{"compound": "ScGaS3", "space_group": "P61", "method": "DFT-r2SCAN", "density ρ [g/cm³]": 2.94, "E_hull (compound itself excluded from the hull) [meV per atom]": 73, "atomization energy per atom [eV per atom]": 4.58}
{"compound": "tetragonal cadmium tin phosphide", "space_group": "P-4m2", "experiment": "CdSnP2 (I-42d): band gap 1.17 eV; CdSnP2 (chalcopyrite, I-42d): band gap 1.17 eV, density 4.85 g/cm³ (298 K, X-ray)", "method": "DFT-HSE06", "computed minimum direct band gap [eV]": 0.71, "computed electronic band gap Eg with SOC included [eV]": 0.69, "density ρ [g/cm³]": 4.79, "E_hull (compound itself excluded from the hull) [meV per atom]": 25}
{"compound": "monoclinic NaLiSb₂", "space_group": "P2₁/c", "method": "DFT-HSE06", "computed E_gap [eV]": 0.87}
{"compound": "3R-tungsten diselenide", "experiment": "WSe2 (P63/mmc): density 9.2 g/cm³", "method": "vdW-DF-cx", "density ρ [g/cm³]": 9.35, "E_hull (compound itself excluded from the hull) [meV per atom]": -562}
{"compound": "tetragonal Hf₂(BO₄)(PO₄)", "space_group": "I-4m2", "system": "temperature: 300", "method": "DFT-r2SCAN", "phonon thermal conductivity κph in the direction where it is highest, from the Boltzmann equation with r2SCAN at room temperature [W/m·K]": 20.79, "directionally averaged lattice thermal conductivity κl at room temperature for a monoisotopic composition (Peierls–Boltzmann equation, r2SCAN) [W/m·K]": 18.37, "four-phonon contribution to the total scattering rate of heat-carrying phonons at room temperature (BTE, r2SCAN) [%]": 3.8, "thermal-conductivity-weighted median phonon mean free path at room temperature from r2SCAN BTE calculations [nm]": 94.6, "κL along a at room temperature (BTE, r2SCAN) [W/m·K]": 17.00, "BTE-calculated b-direction phonon thermal conductivity κph at room temperature in r2SCAN [W/m·K]": 17.00}
{"compound": "monoclinic La₂HPO₂", "space_group": "Cm", "method": "r²SCAN+D4", "density ρ [g/cm³]": 5.45, "E_hull (compound itself excluded from the hull) [meV per atom]": -11}
{"compound": "cubic molybdenum(VI) oxide", "space_group": "I23", "experiment": "MoO3 (Pnma): volume 12.69 Å³/atom (diffraction)", "method": "DFT-r2SCAN", "volume per atom [Å3/atom]": 13.4}
{"compound": "PbBi2S4", "space_group": "Pnma", "system": "wavelength: 193", "method": "HSE06 with independent particles, at long wavelengths", "HSE06 independent-particle refractive index in the long-wavelength limit": 3.28, "zero-frequency IPA birefringence from the HSE06 band structure": 0.268}
{"compound": "rhombohedral MgGe(BO₃)₂", "space_group": "R-3", "method": "DFT-r2SCAN", "bulk modulus B [GPa]": 168}
{"compound": "trigonal germanium ditelluride", "space_group": "P-3m1", "system": "wavelength: 1240, thickness: 10", "method": "DFT-r2SCAN", "lowest of the three principal plasma energies [eV]": 7.85, "intermediate-to-maximum principal plasma frequency ratio": 0.87, "reflectance at 1240 nm [%]": 86, "plasmonic quality factor −ε1/ε2 at 1240 nm": 1.08, "CIELAB L*": 90, "a*": 7}
{"compound": "Zr5Ge3", "space_group": "P63/mcm", "method": "DFT-r2SCAN", "rigidity modulus [GPa]": 80, "tensile modulus [GPa]": 199}
{"compound": "cubic nickel beryllide", "space_group": "Pm-3m", "method": "r²SCAN, from the Fermi surface", "mean plasma frequency [eV]": 6.54}
{"compound": "trigonal ZnNi₂O₃", "space_group": "P-3m1", "method": "DFT-HSE06", "computed E_gap [eV]": 3.75}
{"compound": "rhombohedral lithium niobite", "space_group": "R3m", "method": "DFT-r2SCAN", "ε_elec from r2SCAN": 8.17}
{"compound": "CoRuGa2", "space_group": "Fm-3m", "method": "r²SCAN, with independent particles", "extinction coefficient k of the film at 193 nm": 1.66, "real part of the film's complex refractive index at 193 nm": 2.75, "thickness needed to block 193 nm light to OD 3 [nm]": 61}
{"compound": "trigonal InSnAsSe", "space_group": "P3m1", "method": "r²SCAN+rVV10", "ΔHf [eV per atom]": -0.33}
{"compound": "V2P2O7", "space_group": "P21/c", "system": "element: V", "method": "harmonic phonons in HSE06 (as a correction to r²SCAN's, with PBEsol+U's Born charges)", "HSE06 rms displacement of V along one axis at 0 K [angstrom]": 0.041, "HSE06 rms displacement of V along one axis at 298 K [angstrom]": 0.07}
{"compound": "monoclinic lithium nickel oxide", "space_group": "C2/m", "method": "r²SCAN+U", "rigidity modulus [GPa]": 83, "tensile modulus [GPa]": 207}
{"compound": "tetragonal BeCdSn₂P₄", "space_group": "I-4", "method": "DFT-HSE06", "volume per atom [Å3/atom]": 22.4}
{"compound": "rhombohedral Zr₄N₃H", "space_group": "R3m", "method": "r²SCAN with the coupling to phonons", "Sommerfeld constant γ from r2SCAN [mJ/(mol K²)]": 5.48}
{"compound": "Fe3Ni3B2", "space_group": "P21", "method": "DFT-r2SCAN", "density ρ [g/cm³]": 7.88, "E_hull (compound itself excluded from the hull) [meV per atom]": 66, "atomization energy per atom [eV per atom]": 5.21, "electronic density of states at the Fermi level N(EF) [per eV per atom]": 0.56}
{"compound": "BaAg2O2", "space_group": "I41/amd", "system": "(100) surface", "method": "DFT-r2SCAN", "surface formation energy [J m⁻²]": 0.56}
{"compound": "orthorhombic AlGe₃O₈", "space_group": "Cmmm", "system": "(100) surface plane", "method": "r²SCAN+rVV10", "surface formation energy [J m⁻²]": 1.17}
{"compound": "IrBeB3", "space_group": "Pmn21", "system": "(101) surface", "method": "DFT-PBEsol", "remark": "may be polar", "surface formation energy [J m⁻²]": 2.49}